First-principles data

1. spinel MgO4V2 (Fd-3m): PBEsol (remark: not the ground state) unit cell dimension a 8.344 Å [observed: a = 8.395 Å (powder XRD)]
2. FeMn4Ta5 (P4/mmm): PBEsol unit cell dimension a 3.028 Å, c 15.09 Å, density 14.16 g/cm3, nearest-neighbor distance averaged over all atoms 2.614 Å, shortest interatomic distance d_min 2.608 Å
3. GaN7Sc6 (I4/mmm), P_N (site 3 of 4), x_P = 14.3%: r²SCAN unit cell dimension a 3.294 Å, c 32.34 Å, average distance from the impurity site to the 6 nearest atoms 2.491 Å, relative change in volume per atom 12.50 %
4. Zn3BPO7 (Cm), Se substituting for O (site 1 of 9), 1 in 28: HSE06 unit cell dimension a 9.679 Å, b 12.96 Å, c 4.950 Å, ⟨dNN⟩ at the dopant site 2.190 Å, relative change in volume per atom 1.941 %
5. BiBrCa4Te2 (I4/mmm), As_Bi, 1 out of 5: HSE06 unit cell dimension a 6.308 Å, c 12.89 Å, average distance from the impurity site to the 6 nearest atoms 2.983 Å, relative change in volume per atom -1.188 %
6. Rh3NiAl4 (P4/mmm), Ir substituting for Rh (14-fold site), 1 in 12: r²SCAN unit cell dimension a 2.970 Å, c 11.67 Å, average distance from the impurity site to the 14 nearest atoms 2.741 Å, relative change in volume per atom 0.080 %
7. stannite Cu2CdGeSe4 (I-42m), S substituting for Se, 1 in 16: r²SCAN unit cell dimension a 5.759 Å, c 11.03 Å, average distance from the impurity site to the 4 nearest atoms 2.356 Å, relative change in volume per atom -0.946 %
8. Mg2Pt3Sc2 (R-3m): r²SCAN unit cell dimension a 4.573 Å, c 21.48 Å
9. Al2IrO6 (P42/mnm): r²SCAN unit cell dimension a 4.399 Å, c 8.803 Å
10. B3KS5 (P1), Te_S (site 2 of 5), 1 out of 20: r²SCAN unit cell dimension a 5.486 Å, b 6.079 Å, c 6.296 Å, average distance from the impurity site to the 2 nearest atoms 2.170 Å, relative change in volume per atom 3.017 %
11. FrScSe2 (P63/mmc): r²SCAN unit cell dimension a 4.065 Å, c 16.82 Å
12. FeLa2LiO6 (R-3): r²SCAN (remark: not the ground state) unit cell dimension a 5.447 Å, c 13.09 Å
13. Sr2SbSnP (P21/m): HSE06 unit cell dimension a 7.105 Å, b 4.441 Å, c 11.12 Å, density 4.418 g/cm3, nearest-neighbor distance averaged over all atoms 2.815 Å, angle between the a and c axes of the conventional cell 106.8 degrees
14. Pm2O3 (promethium oxide) (P-3m1): r²SCAN unit cell dimension a 3.806 Å, c 5.974 Å [observed: a = 3.802, c = 5.954 Å (X-ray diffraction)]
15. Y4Zn3Al (Pmmm): r²SCAN unit cell dimension a 3.564 Å, b 5.068 Å, c 10.14 Å
16. Hf4S2Se5Te (Pm), As_Se (site 4 of 5), 1 out of 20: r2SCAN+D3(BJ) unit cell dimension a 6.479 Å, b 3.733 Å, c 12.53 Å, average distance from the impurity site to the 3 nearest atoms 2.639 Å, relative change in volume per atom -0.979 %
17. AlRbS2 (Ama2), I_S (5-fold site), 1 out of 16: HSE06 unit cell dimension a 5.741 Å, b 12.65 Å, c 7.376 Å, average distance from the impurity site to the 2 nearest atoms 3.464 Å, relative change in volume per atom 3.001 %
18. As5Ga6InP2 (Imm2): r²SCAN unit cell dimension a 4.001 Å, b 4.008 Å, c 39.79 Å
19. MgGa2SiN4 (I-42m), Cd substituting for Ga, 1 in 10: r²SCAN unit cell dimension a 4.579 Å, c 8.516 Å, average distance from the impurity site to the 4 nearest atoms 2.176 Å, relative change in volume per atom 1.941 %
20. InO6ScZn3 (R3m): r²SCAN unit cell dimension a 3.357 Å, c 41.91 Å
21. AlScZr2 (P4/mmm), Mn_Zr, 1 out of 16: PBEsol unit cell dimension a 4.297 Å, c 4.335 Å, average distance from the impurity site to the 12 nearest atoms 2.999 Å, relative change in volume per atom -1.244 %
22. ordered Si3.5Ge1.5C2 (R3), N_C (site 2 of 2), x_N = 12.5%: r²SCAN unit cell dimension a 9.039 Å, c 8.398 Å, average distance from the impurity site to the 4 nearest atoms 1.974 Å, relative change in volume per atom -0.679 %
23. Ag2Cu3 (P4/mmm): r²SCAN unit cell dimension a 2.825 Å, c 17.31 Å, density 9.772 g/cm3, nearest-neighbor distance averaged over all atoms 2.581 Å, shortest interatomic distance d_min 2.467 Å
24. BrCsO3 (R3m), Se_Br, 1 out of 9: HSE06 unit cell dimension a 6.579 Å, c 8.554 Å, average distance from the impurity site to the 3 nearest atoms 1.648 Å, relative change in volume per atom 0.281 %